{"formula": "trigonal Hf1 O8 P2 Sr1", "sg": "#164", "xc": "DFT (r2SCAN)", "calculated density [g/cc]": 4.529, "average nearest-neighbor distance ⟨d_NN⟩ [angstrom]": 1.671, "a [angstrom]": 5.229, "length of lattice vector c [angstrom]": 7.061, "mean bond length between the P site and its 4 nearest neighbours [angstrom]": 1.534}
{"formula": "Ca8CdPd3", "sg": "P422", "xc": "DFT (r2SCAN)", "calculated density [g/cc]": 3.601, "average nearest-neighbor distance ⟨d_NN⟩ [angstrom]": 3.092, "a [angstrom]": 7.370, "length of lattice vector c [angstrom]": 6.387, "mean bond length between the Cd site and its 10 nearest neighbours [angstrom]": 3.221}
{"formula": "tetragonal Ag2 Au1 Cu1 Sb2", "sg": "#115", "xc": "DFT (r2SCAN)", "calculated density [g/cc]": 9.895, "average nearest-neighbor distance ⟨d_NN⟩ [angstrom]": 2.833, "average distance from Cu to its 12 nearest neighbors [angstrom]": 2.907, "average distance from Au to its 12 nearest neighbors [angstrom]": 2.907}
{"formula": "orthorhombic Ba2 Cd1 Ga6 Mg1", "sg": "#21", "xc": "DFT (r2SCAN)", "calculated density [g/cc]": 5.825, "average nearest-neighbor distance ⟨d_NN⟩ [angstrom]": 2.840, "a [angstrom]": 6.446, "b lattice parameter [angstrom]": 11.38, "length of lattice vector c [angstrom]": 6.448, "average distance from Mg to its 4 nearest neighbors [angstrom]": 2.749}
{"formula": "trigonal As2 La1 Li3", "sg": "#164", "xc": "hybrid DFT (HSE06)", "calculated density [g/cc]": 4.503, "average nearest-neighbor distance ⟨d_NN⟩ [angstrom]": 2.696, "a [angstrom]": 4.330, "length of lattice vector c [angstrom]": 7.030, "mean bond length between the As site and its 10 nearest neighbours [angstrom]": 2.879, "expt.": "a = 4.357 Å (single crystal, single-crystal X-ray diffraction)"}
{"formula": "tetragonal Au1 Ge1 Mn2", "sg": "#123", "xc": "DFT (r2SCAN)", "calculated density [g/cc]": 9.791, "average nearest-neighbor distance ⟨d_NN⟩ [angstrom]": 2.803, "a [angstrom]": 4.106, "length of lattice vector c [angstrom]": 3.817, "mean bond length between the Au site and its 12 nearest neighbours [angstrom]": 2.837}
{"formula": "tetragonal In3 Ti1", "sg": "#139", "xc": "DFT (r2SCAN)", "calculated density [g/cc]": 7.752, "average nearest-neighbor distance ⟨d_NN⟩ [angstrom]": 2.960, "a [angstrom]": 4.187, "length of lattice vector c [angstrom]": 9.589, "mean bond length between the In site and its 12 nearest neighbours [angstrom]": 3.109}
{"formula": "monoclinic Pd1 S4 Sn1", "sg": "#12", "xc": "r²SCAN+D3(BJ)", "calculated density [g/cc]": 4.764, "average nearest-neighbor distance ⟨d_NN⟩ [angstrom]": 2.425, "a [angstrom]": 11.25, "b lattice parameter [angstrom]": 3.603, "length of lattice vector c [angstrom]": 6.184, "cell angle beta (conventional cell) [degrees]": 100.7}
{"formula": "tetragonal Hf1 P2 Ru2", "sg": "#139", "xc": "DFT (r2SCAN)", "calculated density [g/cc]": 10.17, "average nearest-neighbor distance ⟨d_NN⟩ [angstrom]": 2.403, "a [angstrom]": 3.955, "length of lattice vector c [angstrom]": 9.244, "mean bond length between the Hf site and its 16 nearest neighbours [angstrom]": 3.022}
{"formula": "orthorhombic Mo1 Rh2 Ru4 W1", "sg": "#38", "xc": "DFT (r2SCAN)", "calculated density [g/cc]": 13.21, "average nearest-neighbor distance ⟨d_NN⟩ [angstrom]": 2.669, "a [angstrom]": 4.342, "b lattice parameter [angstrom]": 5.474, "length of lattice vector c [angstrom]": 9.414, "mean bond length between the Rh site and its 12 nearest neighbours [angstrom]": 2.711}
{"formula": "trigonal Ba3 O1 Se2", "sg": "#164", "xc": "hybrid DFT (HSE06)", "calculated density [g/cc]": 5.311, "average nearest-neighbor distance ⟨d_NN⟩ [angstrom]": 3.081, "a [angstrom]": 4.392, "length of lattice vector c [angstrom]": 10.96, "mean bond length between the Se site and its 6 nearest neighbours [angstrom]": 3.239}
{"formula": "tetragonal Au3 La1 Lu1 Sc1", "sg": "#139", "xc": "DFT (r2SCAN)", "calculated density [g/cc]": 11.79, "average nearest-neighbor distance ⟨d_NN⟩ [angstrom]": 2.987, "a [angstrom]": 4.978, "length of lattice vector c [angstrom]": 21.59, "average distance from the Au site to its first coordination shell [angstrom]": 3.224}